TaNb2N3 [Cm, monoclinic] (+3% biaxial strain in the (001) plane) was studied in PET-OMAD-S (machine-learned potential), where its volume per atom equals 11.1 Å³/atom.
GeBi2Se2Te2 [R3m, rhombohedral] was studied in DFT-LDA, where its volume per atom equals 28.3 Å³/atom.
Within MACE-MPA-0 (machine-learned potential), Sc2GaN3 [P-3m1] (-1.5% biaxial strain in the (0001) plane) is found to have a volume per atom of 10.6 Å³/atom.
EuNi9Sn2 [P4/mbm] was studied in PBE+U, where its volume per atom equals 13.9 Å³/atom.
Within PET-OMat-S (machine-learned potential), Ge5SiN8 [R-3m, rhombohedral] is found to have a volume per atom of 9.9 Å³/atom.
LiLaPbP2 [Pmmm, orthorhombic] (+0.75% uniaxial strain along [100]) was studied in PET-MAD-S 1.6 (machine-learned potential), where its volume per atom equals 22.3 Å³/atom.
Within DFT (PBEsol), Ba2CuH6 [Cmce, orthorhombic] is found to have a volume per atom of 13.1 Å³/atom.
Au2In [P6_3/mmc, hexagonal] was studied in DFT (PBE), where its volume per atom equals 19.6 Å³/atom.
When unstrained AlSb (F-43m) is measured, the volume is 28.86 Å³/atom (diffraction). AlSb [F-43m] (+1.6% biaxial strain in the (001) plane) was studied in DFT (PBEsol), where its volume per atom equals 29.7 Å³/atom.
Within SCAN, SnSi3 [P-3m1, trigonal] is found to have a volume per atom of 23.4 Å³/atom.
La2NiZnO6 [R-3, rhombohedral] (-1.5% uniaxial strain along [0001]) was studied in MACE-MPA-0 (machine-learned potential), where its volume per atom equals 11.9 Å³/atom.
Within EAM (force field), PtAu [Pm] is found to have a volume per atom of 17.1 Å³/atom.